First-principles data

- CaInAlCl6 (space group P312): hybrid DFT (HSE06) calculated energy band gap 4.62 eV
- α-AlAsO4, +1.5% biaxial strain parallel to (0001): DFT (r2SCAN) calculated energy band gap 4.98 eV
- Cu3Sn (space group #194), -1.5% biaxial strain parallel to (11-20): LDA+SOC calculated energy band gap 0.00 eV; vs measured: unstrained Cu3Sn (Cmcm): band gap = 0 eV (metallic, no gap)
- AgSb3O6 (space group #10): AM05 calculated energy band gap 0.71 eV
- SiCl3 (space group R-3), at 4 GPa: RS-DDH calculated energy band gap 7.37 eV
- Zn4STe3 (space group R3m): GW (G0W0@HSE06) calculated energy band gap 1.81 eV
- Zn2GeO4 (space group I-42m), on the lattice of Zn2SiO4: r2SCAN0 calculated energy band gap 5.19 eV; vs measured: unstrained Zn2GeO4 (R-3): band gap = 4.68 eV
- Ga2Al3Sb5 (space group #119): HISS calculated energy band gap 1.70 eV
- ZrTaIrSi2 (space group #22): PBEsol+SOC calculated energy band gap 0.00 eV
- In4AlSb5 (space group #119), +2.25% [110]/[001] shear strain: DFT (PBEsol) calculated energy band gap 0.00 eV
- B3N2P (space group #119): r2SCANh calculated energy band gap 2.26 eV
- Cs2K2BeBi2 (space group R-3m): RS-DDH calculated energy band gap 1.30 eV